Simulation summary

WC predicts that Ge2Sn4SiC (space group Amm2) (+1.6% uniaxial strain along [100]) has a density of states within about 0.2 eV of the Fermi level of 0.217 states/eV per atom. DFT-HSE06 predicts that BaHgPH (space group P4/nmm) (remark: doubtful: the gap is so narrow that the bands may be inverted) has a hole mass (harmonic mean over directions) of 0.449 m_e. DFT-HSE06 gives W5Mo (space group P-3m1) (constrained to the Ta5Mo lattice) a calculated band gap of 0.00 eV. DFT-HSE06 gives FeSi2 (space group P4/mmm) (-2% uniaxial strain along [001]) a volume of 11.9 Å³/atom. Experimentally, unstrained FeSi2 (P4/mmm) has a volume of 12.47 Å³/atom (diffraction). PET-OMAD-S (machine-learned potential) predicts that CaAg2Te2 (space group P-3m1) (remark: without LO-TO splitting) has a highest zone-center phonon frequency of 172 cm-1. MACE-MPA-0 (machine-learned potential) predicts that ZnCd3As4O14 (space group C2) has a highest zone-centre vibration of the computed cell of 878.1 cm⁻¹. N12-SX predicts that Fe3Ge (space group Pm-3m) has a density of states within about 0.2 eV of the Fermi level of 0.377 states/eV per atom, a spin polarisation near the Fermi level of -0.49 % and a largest spin moment on one atom of 2.552 μB. Experimentally, Fe3Ge (Pm-3m) has an ordered moment of 2.2 μB (for Fe, by magnetisation measurements). DFT-PBEsol predicts that beta-cristobalite SiO2 (space group I-42d) (+4.5% shear strain between [110] and [001]) (remark: without LO-TO splitting) has a highest zone-center phonon frequency of 1105 cm-1. In the lab, unstrained SiO2 (rutile (stishovite), P42/mnm) shows a highest zone-centre phonon of 967 cm⁻¹ (Raman scattering). DFT-HSE06 predicts that EuAs2O4I (space group P4/mmm) has a formation energy of -1.42 eV/atom. r2SCAN+D4 gives Si2CN4 (space group Aea2) (biaxially strained by +1% in the (001) plane) a lowest optical phonon at the zone centre (negative if imaginary) of 114.3 cm⁻¹, a mean electronic relative permittivity of 3.354 and a long-wavelength refractive index (mean over directions) of 1.831. DFT-PBEsol gives potassium dichloroiodate (space group P63/mmc) a mean electron effective mass of 0.85 m_e. MS1 gives NiCu3 (space group Pmmm) a density of states within about 0.2 eV of the Fermi level of 0.516 states/eV per atom and a mean Fermi velocity of 4.789 10⁵ m/s.